First-principles data

hexagonal La2O3 in P-3m1 by HSE06 → theoretical smallest direct gap 5.40 eV, theoretical energy gap including spin-orbit interaction 5.26 eV, calculated density 6.62 g cm⁻³, energy relative to the most stable decomposition products 19 meV per atom [expt.: band gap = 5.4 eV, density = 6.51 g/cm³ (approximate); La2O3 (C-form, Ia-3): optical gap = 5.6 eV (film, onset of strong absorption, UV absorption edge)]
monoclinic Tm3YO6 in Pm by HSE06 (remark: 4f levels left out) → theoretical smallest direct gap 5.66 eV, theoretical energy gap including spin-orbit interaction 5.64 eV
CaCdO2 in Fd-3m by HSE06 → theoretical smallest direct gap 3.93 eV [expt.: Cd0.5Ca0.5O (alloy, Fm-3m): optical gap = 2.83 eV]
tetragonal LiSiC2 in I41/a by r2SCAN → theoretical smallest direct gap 1.20 eV
tetragonal K2(NO3)(N3) in P-421m by HSE06 → theoretical smallest direct gap 3.57 eV
monoclinic ordered Sn0.5Si0.5Te in Cm by HSE06 → theoretical smallest direct gap 0.54 eV
trigonal LiBAs in P-3m1 by HSE06 → theoretical smallest direct gap 1.49 eV
orthorhombic Sr4BiSbTe in I212121 by HSE06 → theoretical smallest direct gap 1.83 eV
tetragonal Cd4Te3I2 in I-4m2 by rev-vdW-DF2 → theoretical smallest direct gap 0.93 eV
orthorhombic GeSi2O6 in P212121 by HSE06 → theoretical smallest direct gap 6.38 eV
rhombohedral YInSe2 in R-3m by HSE06 → theoretical smallest direct gap 2.06 eV
orthorhombic GaAl2BO6 in Pnma by HSE06 → theoretical smallest direct gap 6.40 eV
cubic Ba4Mo6O19 in I23 by HSE06 → theoretical smallest direct gap 1.58 eV
tetragonal Ba3Dy2Ag2O5Te2 in I4/mmm by HSE06 (remark: 4f levels left out) → theoretical smallest direct gap 2.65 eV
monoclinic Ca2MoO5 in C2 by HSE06 → theoretical smallest direct gap 4.57 eV, theoretical energy gap including spin-orbit interaction 4.51 eV, calculated density 3.52 g cm⁻³, energy relative to the most stable decomposition products 56 meV per atom
stannite Ag2CdGeSe4 by HSEsol → theoretical smallest direct gap 0.81 eV, calculated density 5.81 g cm⁻³, energy relative to the most stable decomposition products 0 meV per atom